{"formula": "Bi2FeAlO6", "sg": "Pmm2", "case": "+1% biaxial strain in the (001) plane", "xc": "LDA", "remark": "not the ground state", "largest local magnetic moment (spin contribution) [μB]": 4.060}
{"formula": "orthorhombic As5B3In2", "sg": "No. 44", "xc": "PET-OMAD-S (machine-learned potential)", "K_0 [GPa]": 89}
{"formula": "ZnTe", "sg": "P63mc", "case": "+2% biaxial strain in the (0001) plane", "xc": "PET-MAD-S 1.6+D3(BJ) (machine-learned potential)", "volume per atom [Å3/atom]": 29, "measured": "unstrained ZnTe (F-43m): volume = 28.22 Å³/atom (diffraction)"}
{"formula": "orthorhombic Si3Sn", "sg": "No. 42", "case": "(010) plane strained biaxially by -0.75%", "xc": "GFN1-xTB (tight binding)", "remark": "without LO-TO splitting", "highest phonon wavenumber at q = 0 (without LO–TO splitting) [cm-1]": 481}
{"formula": "orthorhombic O4TiV", "sg": "No. 65", "case": "under uniaxial strain of -1% in the [001] direction", "xc": "SevenNet-l3i5 (machine-learned potential)", "E_strain [meV per atom]": 0.769, "σ (uniaxial, tension positive) [GPa]": -2.320}
{"formula": "IrAgCdSn", "sg": "P21", "xc": "GGA-PBE", "E_f [eV atom⁻¹]": 0.0}
{"formula": "tetragonal Al2N5Sc3", "sg": "No. 139", "xc": "GGA-PBE", "VRH shear modulus G [GPa]": 157.8, "VRH Young's modulus [GPa]": 377.1, "elastic constant C11 [GPa]": 420.8, "elastic constant C12 [GPa]": 50.30, "elastic constant C13 [GPa]": 129.1, "elastic constant C33 [GPa]": 398.9}
{"formula": "trigonal AgCuIrMo", "sg": "No. 156", "xc": "GGA-PBE", "(ρλ)_c [10⁻¹⁶ Ω m²]": 16.86}
{"formula": "monoclinic AlAs2B5N4", "sg": "No. 8", "xc": "PET-OMAD-S (machine-learned potential)", "E_f [eV atom⁻¹]": -0.4}
{"formula": "CuITe2", "case": "two-dimensional (2D) nanosheet", "xc": "LAK", "calculated lowest direct bandgap [eV]": 1.452}
{"formula": "cubic GaIn3P4", "sg": "No. 215", "case": "under uniaxial strain of -3.6% in the [110] direction", "xc": "GGA-PBEsol", "E_strain [meV per atom]": 10.05, "σ (uniaxial, tension positive) [GPa]": -3.725}
{"formula": "tetragonal Co2CuNb", "sg": "No. 123", "xc": "WC", "electronic density of states near the Fermi level (within about 0.2 eV) [states/eV per atom]": 0.198, "avg. Fermi velocity v_F [10⁵ m/s]": 4.068}
{"formula": "tetragonal Hf3N4Ti", "sg": "No. 139", "case": "(001) plane strained biaxially by -1.2%", "xc": "PET-MAD-S 1.6 (machine-learned potential)", "volume per atom [Å3/atom]": 11}
{"formula": "monoclinic S8Sn3V", "sg": "No. 10", "case": "-2.4% strain along the [010] axis, no transverse cell relaxation", "xc": "r²SCAN", "magnetic moment [μB/atom]": 0.1}
{"formula": "tetragonal bismuth oxyselenide (Bi2O2Se)", "sg": "No. 139", "case": "shear strain of +4.5% between the [100] and [001] directions", "xc": "HSE", "calculated lowest direct bandgap [eV]": 1.975}
{"formula": "monoclinic NbO6TiV", "sg": "No. 8", "xc": "PET-OMat-S (machine-learned potential)", "volume per atom [Å3/atom]": 12}
{"formula": "Sc2GaAlO6", "sg": "Cm", "xc": "GGA-PBEsol", "remark": "without LO-TO splitting", "highest phonon wavenumber at q = 0 (without LO–TO splitting) [cm-1]": 760}
{"formula": "orthorhombic Al4GaP5", "sg": "No. 44", "case": "+1% strain along the [010] axis, no transverse cell relaxation", "xc": "LDA", "hole effective mass (harmonic mean over directions) [m_0]": 0.305}
{"formula": "Zn3SiSe", "sg": "P3m1", "xc": "r²SCAN", "volume per atom [Å3/atom]": 20}
{"formula": "rhombohedral yttrium monoaluminate (YAlO3)", "sg": "No. 167", "case": "under biaxial strain of +3% in the (0001) plane, other dimensions fixed", "xc": "GGA-PBE", "calculated VBM–CBM gap [eV]": 4.6}
{"formula": "monoclinic Al3Ir", "sg": "No. 12", "xc": "CHGNet 0.3.0 (machine-learned potential)", "volume per atom [Å3/atom]": 15}
{"formula": "monoclinic AlCoNb2S2", "sg": "No. 6", "xc": "GGA-PBE", "electronic density of states near the Fermi level (within about 0.2 eV) [states/eV per atom]": 0.387}
{"formula": "trigonal CdO3Zn2", "sg": "No. 156", "case": "(0001) plane strained biaxially by +2%", "xc": "GGA-PBE", "lattice strain perpendicular to the (0001) planes [%]": -1.859}
{"formula": "InGaN2", "sg": "I-42d", "case": "on the lattice of InAlN2", "xc": "LDA", "calculated lowest direct bandgap [eV]": 0.731, "measured": "In0.5Ga0.5N (alloy, wurtzite, P63mc): band gap = 1.75 eV (film, 295 K, optical absorption)"}
{"formula": "monoclinic CGe8Si7", "sg": "No. 8", "case": "P = 4 GPa", "xc": "LDA", "electronic density of states near the Fermi level (within about 0.4 eV) [states/eV per atom]": 0.080}
{"formula": "rhombohedral Li2O6TaV", "sg": "No. 146", "xc": "GGA-PBE", "E_f [eV atom⁻¹]": -2.5}
{"formula": "cubic cadmium monosulfide", "sg": "No. 216", "xc": "GW (G₀W₀@PBE)", "calculated lowest direct bandgap [eV]": 1.951, "measured": "band gap = 2.4 eV (zincblende, 300 K, direct)"}
{"formula": "orthorhombic chromium(III) vanadate", "xc": "SCAN", "remark": "doubtful", "hole effective mass (harmonic mean over directions) [m_0]": 2.099}
{"formula": "Sr2NiTeO6", "sg": "I4/m", "xc": "r²SCAN", "remark": "not the ground state", "cell length a [angstrom]": 5.550, "length of lattice vector c [angstrom]": 8.031, "ρ_calc [g/cm^3]": 6.143, "mean nearest-neighbour (NN) spacing [angstrom]": 2.071, "shortest Sr–neighbor distance in the first coordination shell [angstrom]": 2.591, "distance from Sr to its farthest first-shell neighbor [angstrom]": 2.776, "measured": "Sr2NiTeO6 (monoclinic distorted perovskite, C2/m): density = 6.15 g/cm³ (X-ray density, X-ray diffraction)"}
{"formula": "orthorhombic HfN4Nb2Zr", "sg": "No. 25", "xc": "r²SCAN", "distance from Nb to its farthest first-shell neighbor [angstrom]": 2.252}
{"formula": "Heusler Ag2InLi", "sg": "No. 225", "case": "+2% strain along the [111] axis, no transverse cell relaxation", "xc": "GGA-PBE", "calculated VBM–CBM gap [eV]": 0.0}
{"formula": "tetragonal bismuth antimonate (BiSbO4)", "sg": "No. 115", "xc": "GGA-PBEsol", "remark": "doubtful", "electronic density of states near the Fermi level (within about 0.2 eV) [states/eV per atom]": 0.235}